## Bi (P4/nmm), at 1.5 GPa
DFT (PBEsol) results
remark: doubtful: the cell may not be fully relaxed
V/N: 32.4 Å³ per atom
observed: Bi (R-3m) at ambient pressure: volume 35.07 Å³/atom (78 K, diffraction)

## PbGeC2 (P-4m2), +2% uniaxial strain along [110]
PET-OMat-S (machine-learned potential) results
V/N: 15.4 Å³ per atom

## VFeCoGe (F-43m), -2.25% uniaxial strain along [111]
DFT (PBE) results
V/N: 11.8 Å³ per atom

## spinel CdCr2S4 (Fd-3m), spins ferromagnetic
r2SCAN meta-GGA results
V/N: 19.4 Å³ per atom
observed: CdCr2S4 (Fd-3m): volume 19.05 Å³/atom (diffraction)

## MoTi7N8 (P2/m)
GFN1-xTB (tight binding) results
V/N: 9.2 Å³ per atom

## cubic AuGaScY (F4̄3m)
PET-OMat-S (machine-learned potential) results
V/N: 21.6 Å³ per atom

## orthorhombic ordered Ge₀.₃₇₅Si₀.₆₂₅ (Pmm2)
Tersoff (force field) results
V/N: 21.0 Å³ per atom

## TaRu (P4/mmm)
DFT (PBE) results
V/N: 16.1 Å³ per atom
observed: volume 15.96 Å³/atom (diffraction)

## monoclinic ordered W₀.₂₅Mo₀.₇₅S₁.₅Se₀.₅ (Cm), at 6 GPa
DFT-LDA results
V/N: 16.4 Å³ per atom

## Al4O4TeSe (Cmmm)
DFT (PBEsol) results
V/N: 12.9 Å³ per atom

## BaPbPI (Pmm2), at 2 GPa
DFT-LDA results
V/N: 40.9 Å³ per atom

## GeSc2Se2Te2 (I-4m2)
PET-OMAD-S (machine-learned potential) results
V/N: 25.6 Å³ per atom

## tetragonal Al₄CuPt (P4/mmm)
DFT-LDA results
V/N: 16.5 Å³ per atom

## CoAl2 (P-3m1)
DFT (PBE) results
V/N: 13.6 Å³ per atom

## rhombohedral CrFeLuO₄ (R3m), +1.2% uniaxial strain along [0001]
DFT (PBE) results
V/N: 12.3 Å³ per atom

## hexagonal MgS (magnesium sulfide) (P6₃mc)
MACE-MPA-0 (machine-learned potential) results
V/N: 23.2 Å³ per atom
observed: MgS (Fm-3m): volume 17.61 Å³/atom (diffraction)

## rhombohedral As₂PbSn (R3m)
DFT-LDA results
V/N: 24.3 Å³ per atom

## CdMnSSe (R3m)
SevenNet-0 (machine-learned potential) results
V/N: 20.7 Å³ per atom

## orthorhombic ordered Ga₀.₈Al₀.₂As (Imm2)
SevenNet-0 (machine-learned potential) results
V/N: 23.7 Å³ per atom

## tetragonal SiO₂ (silica) (I4/mmm)
Vashishta (force field) results
V/N: 17.4 Å³ per atom
observed: SiO2 (P3221): volume 12.57 Å³/atom (diffraction)

## monoclinic CoFe₂Ni (P2/m), +1% uniaxial strain along [010]
DFT (PBEsol) results
V/N: 10.9 Å³ per atom

## MoSi2-type PdTi₂
r²SCAN+rVV10 results
V/N: 15.8 Å³ per atom
observed: volume 16.00 Å³/atom (diffraction)

## orthorhombic BN (boron nitride) (Fmm2), -1% uniaxial strain along [010]
vdW-DF-cx results
V/N: 8.6 Å³ per atom
observed: unstrained BN (F-43m): volume 5.91 Å³/atom (diffraction)

## GaAlP2 (R3m)
r2SCAN meta-GGA results
V/N: 20.6 Å³ per atom

## CaHfNi2C2 (P-4m2), -1% biaxial strain in the (001) plane
DFT (PBE) results
V/N: 14.4 Å³ per atom

## tetragonal FeLa₂O₆Sc (P4/mmm), at 10 GPa
MACE-MPA-0 (machine-learned potential) results
V/N: 12.2 Å³ per atom

## tetragonal ordered In₀.₅Al₀.₅P (P4̄m2)
DFT-LDA results
V/N: 22.3 Å³ per atom

## tetragonal CNZr₂ (P4/mmm), +0.75% uniaxial strain along [100]
PET-MAD-S 1.6 (machine-learned potential) results
V/N: 12.7 Å³ per atom

## rhombohedral ordered Sc₀.₅Al₀.₅N (R3̄m)
PET-OMat-S+D3(BJ) (machine-learned potential) results
V/N: 9.7 Å³ per atom

## B2 NbRu (Pm-3m)
SCAN results
V/N: 15.7 Å³ per atom
observed: volume 16.14 Å³/atom (diffraction)

## orthorhombic F₈PTa (Cmmm), at 1.5 GPa
PBE+D3(BJ) results
V/N: 14.2 Å³ per atom

## orthorhombic CN₃Ti₄ (Cmmm), +0.5% biaxial strain in the (100) plane
AM05 results
V/N: 9.6 Å³ per atom